First-principles data

## Cd5Mn2O8 [Immm]
r2SCAN+U results
magnetic moment: 0.0 μB/atom

## rubidium niobate [P2/c]
r²SCAN results
formation energy: -2.7 eV per atom

## CsVO$_2$Cl$_2$(011) [Pnma]
r2SCAN+rVV10 results
E$_{surf}$: 0.2 J/m^2

## graphane (CH) [P-3m1], B$_\text{C}$ center
the study of a defect (r2SCAN+rVV10, against HSE06's band edges) results
energy of formation of the defect with the Fermi energy at the gap centre, in the growth limit that favours it: 1.66 eV

## Cs$_3$PbLa$_4$Ta$_5$O$_{21}$ [P1]
r²SCAN results
remark: with most of the surface rearranged
Wulff area ratio A$_{hkl}$/A$_{total}$ for the dominant form: 45 %

## Mg$_{10}$Zn$_{11}$Al$_2$Si$_{21}$P$_{44}$ [C2]
LAK results
cell volume per atom: 20 Å³/atom

## BaSrSiO$_4$(010) [Pnma]
r²SCAN results
E$_{surf}$: 0.9 J/m^2

## BeAl2O4 [Pnma]
r²SCAN results
elastic shear modulus: 163 GPa
elastic modulus: 398 GPa
experimental value: shear modulus = 160 GPa (chrysoberyl, single crystal, 298 K, isotropic average), Young's modulus = 470 GPa (chrysoberyl, single crystal, approximate value)

## TlCaPb$_2$SnV$_3$O$_{12}$(001) [P-1]
r²SCAN results
E$_{surf}$: 0.2 J/m^2

## VMoC$_2$ [P6$_3$/mmc]
r²SCAN results
formation energy: -0.2 eV per atom

## lithium dihydrogen arsenate [C2/m]
r2SCAN+D4 results
formation energy: -1.5 eV per atom

## KSc$_3$In$_2$Se$_6$ [Cmcm]
HSE06 results
computed E$_g$: 1.2 eV

## Rb2SrF4 [Pbam], (110) surface
r2SCAN+rVV10 results
E$_{surf}$: 0.4 J/m^2

## Ga$_2$ZrSn$_4$O$_{13}$(101) [P2/m]
r²SCAN results
E$_{surf}$: 1.5 J/m^2

## Sc2ZrCo [Pnma]
r²SCAN results
cell volume per atom: 20 Å³/atom

## WRu$_2$Ir [Ama2]
r²SCAN results
bulk modulus B: 353 GPa

## LaCd$_{12}$Zn$_3$NTe$_{15}$(11-20) [R3m]
r²SCAN results
E$_{surf}$: 0.3 J/m^2

## LiSr2AgSe2F2 [P-4m2]
HSE06 results
computed minimum direct band gap: 2.80 eV
computed fundamental gap including spin–orbit effects: 2.71 eV
D$_{calc}$: 5.09 g cm⁻³
signed distance to the hull of all other phases (positive above): 19 meV per atom

## Gd$_2$Mn$_2$O$_7$(001) [P2$_1$]
r²SCAN results
E$_{surf}$: 0.9 J/m^2

## Cs$_3$Li$_2$GeAs$_3$(001) [C2/m]
band alignment in G0W0 (on r2SCAN's bands) results
G0W0 ionization potential: 2.30 eV
G0W0 electron affinity of the most stable surface: 0.46 eV

## Cs$_2$Rb$_6$H$_3$O [R-3m]
r2SCAN+rVV10 results
cell volume per atom: 44 Å³/atom

## Sc$_3$HfN [R-3m]
r²SCAN results
computed E$_g$: 0.0 eV

## arsenic trioxide [P2$_1$]
r2SCAN+rVV10 results
cell volume per atom: 16 Å³/atom
experimental value: As2O3 (P21/c): volume = 16.56 Å³/atom (diffraction)

## LiPd$_2$Al(213) [I4/mmm]
r2SCAN+rVV10 results
E$_{surf}$: 1.6 J/m^2

## BaAl$_3$Si [P4/nmm]
r²SCAN results
D$_{calc}$: 3.63 g cm⁻³
signed distance to the hull of all other phases (positive above): 45 meV per atom
cohesion energy: 3.78 eV per atom
density of states at the Fermi level: 0.31 per eV per atom

## Ni$_7$Si(110) [P4$_3$32]
r²SCAN results
E$_{surf}$: 2.3 J/m^2

## AgPN$_2$ [I-42d]
r2SCANh results
cell volume per atom: 11 Å³/atom

## Sr$_2$CaF$_6$ [P3$_1$12]
r2SCAN+rVV10 results
cell volume per atom: 15 Å³/atom

## Mg$_5$Cu$_4$Ge [P321]
r²SCAN results
formation energy: -0.1 eV per atom

## ErMo$_{15}$C$_8$ [Cm]
r²SCAN results
formation energy: -0.1 eV per atom

## Ti$_6$Ga$_2$O [Fm-3m]
HSE06 results
computed minimum direct band gap: 0.37 eV

## Ba$_3$Nb$_2$O$_7$(O$_2$) [Cm]
r²SCAN results
E$_{ST}$ (hole): 1.30 eV
ε$_{STH}$ − ε$_{VBM}$: 2.90 eV